Computed values

## cattierite (cobalt disulfide)
HSEsol results
magnetic moment: 0.33 μB per atom
measured: saturation moment per atom 0.28 μB (ground state)

## orthorhombic iridium monosilicide
vdW-DF-cx results
magnetic moment: 0.00 μB per atom

## neodymium hexaboride in Pm-3m, cubic
HSEsol results
elastic constant C33: 502 GPa
elastic constant C44: 70.9 GPa
elastic constant C66: 70.9 GPa
measured: C44 59 GPa (single crystal, 200 K, ultrasonic)

## chalcopyrite CuGaSe2 in I-42d
HSE06+D3 results
computed least direct gap: 1.55 eV
measured: band gap 1.72 eV (chalcopyrite)

## zinc blende magnesium sulphide, on the r2SCAN structure
HSE06 with spin-orbit coupling results
computed band gap: 4.50 eV

## LiV3O8 in P21/m
rev-vdW-DF2 results
volume: 11.3 Å³ per atom
measured: volume 11.48 Å³/atom (diffraction)

## YbCd6 in I23, cubic
BLYP results
volume: 25.9 Å³ per atom
measured: volume 22.76 Å³/atom (diffraction)

## tellurium tetraiodide in I41/amd, tetragonal
B3LYP results
remark: it relaxed far from the starting structure
formation energy: -0.11 eV per atom
measured: TeI4 (phase not stated): formation enthalpy -42.16 kJ/mol (298.15 K, e.m.f.)

## η-TiNi3 in P63/mmc
revPBE+D3 results
lattice constant a: 5.013 Å
lattice constant c: 8.181 Å
measured: a = 5.109, c = 8.319 Å (D0_24, 74.77 at.% Ni)

## InSb2S4Cl in C2/m, monoclinic
HSE results
volume: 25.4 Å³ per atom
measured: volume 24.32 Å³/atom (293 K, diffraction)

## MAX-phase Ti2GeC
vdW-DF-cx results
lattice constant a: 3.063 Å
lattice constant c: 12.873 Å
measured: a = 3.07, c = 12.93 Å (MAX phase)

## tantalum tetrachloride in C2/m, monoclinic
r2SCAN+rVV10 results
volume: 24.2 Å³ per atom
measured: volume 24.57 Å³/atom (diffraction)